{"compound": "ordered SrSe0.5S0.5", "space_group": "R-3m, No. 166", "method": "r2SCANh", "V/N [A^3/atom]": 29.1}
{"compound": "Li4Ni3O3F4", "space_group": "I4/mmm, No. 139", "method": "r2SCAN+U", "V/N [A^3/atom]": 8.7}
{"compound": "Mo3Ni3Ge2P", "space_group": "P-62m, No. 189", "method": "r²SCAN", "V/N [A^3/atom]": 12.9}
{"compound": "Hg3TeS2", "space_group": "C2, No. 5", "method": "r2SCAN+rVV10", "V/N [A^3/atom]": 26.4}
{"compound": "Mn3Ni3Ga2", "space_group": "P-6m2, No. 187", "method": "r²SCAN", "V/N [A^3/atom]": 12.6}
{"compound": "MnFeAs", "space_group": "Pnma", "method": "r²SCAN", "V/N [A^3/atom]": 15.0, "experimental value": "MnFeAs (P4/nmm): volume = 14.00 Å³/atom (diffraction)"}
{"compound": "Cr2VF6", "space_group": "P21/c, No. 14", "method": "r²SCAN", "V/N [A^3/atom]": 12.6}
{"compound": "CoO2", "space_group": "P-62c", "method": "r2SCAN+U", "V/N [A^3/atom]": 15.3, "experimental value": "CoO2 (Cm): volume = 10.12 Å³/atom (diffraction)"}